DFT results

When TiRh2Al3 (P4/mmm) (-0.75% biaxial strain in the (001) plane) is calculated with AM05, the near-Fermi-level density of states (DOS, window half-width ≈ 0.2 eV) is 0.415 states/eV per atom, the elastic strain energy is 1.041 meV per atom and the average of the two in-plane principal stresses (tension taken as positive) is -1.462 GPa. We ran r2SCAN+rVV10 on FeCoS₂ (P4̄m2) and found that its near-Fermi-level density of states (DOS, window half-width ≈ 0.2 eV) is 0.364 states/eV per atom and its Fermi velocity averaged over the Fermi surface is 4.288 10⁵ m/s. We ran HISS on Sc₂RuAgC (P4/mmm) and found that its near-Fermi-level density of states (DOS, window half-width ≈ 0.2 eV) is 0.426 states/eV per atom. We ran DFT-LDA on AlCu (P6/mmm) and found that its near-Fermi-level density of states (DOS, window half-width ≈ 0.2 eV) is 0.296 states/eV per atom. When SrCaGa (P4/nmm) is calculated with HSE06 hybrid DFT, the near-Fermi-level density of states (DOS, window half-width ≈ 0.2 eV) is 0.690 states/eV per atom. When SrInGe (C2/m) is calculated with optB86b-vdW, the near-Fermi-level density of states (DOS, window half-width ≈ 0.2 eV) is 0.232 states/eV per atom. When La₃P₂S (Immm) is calculated with WC, the near-Fermi-level density of states (DOS, window half-width ≈ 0.2 eV) is 0.289 states/eV per atom. We ran HSE06 hybrid DFT on TaNbPt₃ (Cmcm) (remark: doubtful) and found that its near-Fermi-level density of states (DOS, window half-width ≈ 0.2 eV) is 0.456 states/eV per atom. We ran DFT-LDA on epsilon-TiO ((101̄0) in-plane biaxial strain of -1.6%) and found that its near-Fermi-level density of states (DOS, window half-width ≈ 0.2 eV) is 0.139 states/eV per atom, its elastic strain energy is 8.210 meV per atom and its average of the two in-plane principal stresses (tension taken as positive) is -8.529 GPa. When ScSnTe (P4/nmm) (under 4 GPa pressure) is calculated with r2SCAN-L, the near-Fermi-level density of states (DOS, window half-width ≈ 0.2 eV) is 0.481 states/eV per atom. When Cd₅Se₃Te₂ (C2/m) is calculated with DFT-LDA, the near-Fermi-level density of states (DOS, window half-width ≈ 0.2 eV) is 0.267 states/eV per atom. We ran PBEsol+SOC on MgIr₃ (Imm2) (under 6 GPa pressure) and found that its near-Fermi-level density of states (DOS, window half-width ≈ 0.2 eV) is 0.511 states/eV per atom and its Fermi velocity averaged over the Fermi surface is 4.880 10⁵ m/s. We ran HSE06 hybrid DFT on AgGeSb (P6₃mc) (constrained to the NaGeSb lattice) and found that its near-Fermi-level density of states (DOS, window half-width ≈ 0.2 eV) is 0.187 states/eV per atom. We ran HSE06 hybrid DFT on Pb3Ge7 (R3m) and found that its near-Fermi-level density of states (DOS, window half-width ≈ 0.2 eV) is 0.235 states/eV per atom. When HfSnSe₂Te₂ (P3̄m1) (uniaxial [0001] strain of -2.4%) is calculated with rev-vdW-DF2, the near-Fermi-level density of states (DOS, window half-width ≈ 0.2 eV) is 0.182 states/eV per atom, the elastic strain energy is 1.855 meV per atom and the uniaxial normal stress (compression negative) is -0.773 GPa. We ran DFT (PBEsol) on PbRhCl₆ (R3̄m) (constrained to the BaRhCl₆ lattice) and found that its near-Fermi-level density of states (DOS, window half-width ≈ 0.2 eV) is 0.818 states/eV per atom, its spin polarization around the Fermi energy is -34.06 % and its highest spin magnetic moment among all atomic sites is 0.403 Bohr magnetons. We ran DFT (PBEsol) on YZrNi4Al2 (P-6m2) and found that its near-Fermi-level density of states (DOS, window half-width ≈ 0.2 eV) is 0.718 states/eV per atom, its GH is 53.42 GPa, its Young's modulus (Voigt–Reuss–Hill average) is 140.7 GPa, its stiffness matrix element C11 is 219.6 GPa, its stiffness matrix element C12 is 105.3 GPa and its stiffness matrix element C13 is 84.78 GPa. We ran WC on Y3PtZn2 (P-3m1) (on the lattice of Sc3PtZn2) and found that its near-Fermi-level density of states (DOS, window half-width ≈ 0.2 eV) is 0.590 states/eV per atom. When Mg₄YSc₃Ir₂ (Amm2) (-2.25% (010) biaxial strain, out-of-plane dimension fixed) is calculated with r2SCAN meta-GGA, the near-Fermi-level density of states (DOS, window half-width ≈ 0.2 eV) is 0.421 states/eV per atom, the elastic strain energy is 8.648 meV per atom and the average of the two in-plane principal stresses (tension taken as positive) is -3.144 GPa. When MgHfPtZn (F4̄3m) (under 15 GPa pressure) is calculated with optPBE-vdW, the near-Fermi-level density of states (DOS, window half-width ≈ 0.2 eV) is 0.424 states/eV per atom and the Fermi velocity averaged over the Fermi surface is 4.219 10⁵ m/s. When CoInSb (F4̄3m) is calculated with r2SCAN meta-GGA, the near-Fermi-level density of states (DOS, window half-width ≈ 0.2 eV) is 0.634 states/eV per atom, the Fermi velocity averaged over the Fermi surface is 5.086 10⁵ m/s, the Drude plasma energy ħω_p averaged over directions is 4.747 eV and the ρ0λ averaged over transport directions is 11.55 10⁻¹⁶ Ω m². When LaYInCd (F4̄3m) is calculated with r2SCAN meta-GGA, the near-Fermi-level density of states (DOS, window half-width ≈ 0.2 eV) is 0.797 states/eV per atom and the Fermi velocity averaged over the Fermi surface is 3.147 10⁵ m/s. We ran HSE06 hybrid DFT on Sc₆O (P3̄1m) (under 1 GPa pressure) and found that its near-Fermi-level density of states (DOS, window half-width ≈ 0.2 eV) is 1.065 states/eV per atom. We ran DFT (PBEsol) on fluorite-type LaH₂ and found that its near-Fermi-level density of states (DOS, window half-width ≈ 0.2 eV) is 0.319 states/eV per atom, its Fermi velocity averaged over the Fermi surface is 5.062 10⁵ m/s, its Drude plasma energy ħω_p averaged over directions is 3.938 eV and its ρ0λ averaged over transport directions is 16.77 10⁻¹⁶ Ω m². Experimentally, LaH2 (Fm-3m) has a plasma energy of 3.88 eV (film, ellipsometry). When Hf6CNO (P312) (-4.5% uniaxial strain along [1-100], other dimensions held) is calculated with vdW-DF-cx, the near-Fermi-level density of states (DOS, window half-width ≈ 0.2 eV) is 0.671 states/eV per atom. We ran r2SCAN+SOC on ZrPtNiGa (P6̄m2) and found that its near-Fermi-level density of states (DOS, window half-width ≈ 0.2 eV) is 0.522 states/eV per atom. When TaMoPt4 (Pmmm) is calculated with r2SCAN meta-GGA, the near-Fermi-level density of states (DOS, window half-width ≈ 0.2 eV) is 0.548 states/eV per atom. We ran mBEEF on ScTiIr₂ (Cmmm) (constrained to the ScHfIr₂ lattice) and found that its near-Fermi-level density of states (DOS, window half-width ≈ 0.2 eV) is 0.616 states/eV per atom and its Fermi velocity averaged over the Fermi surface is 3.925 10⁵ m/s. We ran r2SCAN meta-GGA on TaMnRh₂ (P4/mmm) (remark: doubtful: it relaxed to a cell whose proportions differ from the given one's by over 8%) and found that its near-Fermi-level density of states (DOS, window half-width ≈ 0.2 eV) is 0.444 states/eV per atom, its Fermi velocity averaged over the Fermi surface is 4.637 10⁵ m/s, its spin polarization around the Fermi energy is -81.05 % and its highest spin magnetic moment among all atomic sites is 3.772 Bohr magnetons. We ran HSE06 hybrid DFT on LaPtGe₃ (I4mm) (uniaxial [001] strain of +1.5%) and found that its near-Fermi-level density of states (DOS, window half-width ≈ 0.2 eV) is 0.190 states/eV per atom, its elastic strain energy is 1.674 meV per atom and its uniaxial normal stress (compression negative) is 1.722 GPa. We ran rVV10 on Cd₂STe (R3̄m) (under 2 GPa pressure) and found that its near-Fermi-level density of states (DOS, window half-width ≈ 0.2 eV) is 0.268 states/eV per atom and its Fermi velocity averaged over the Fermi surface is 5.060 10⁵ m/s. When Y₃Ir₂Zn (P4/mmm) is calculated with WC (remark: doubtful), the near-Fermi-level density of states (DOS, window half-width ≈ 0.2 eV) is 0.562 states/eV per atom.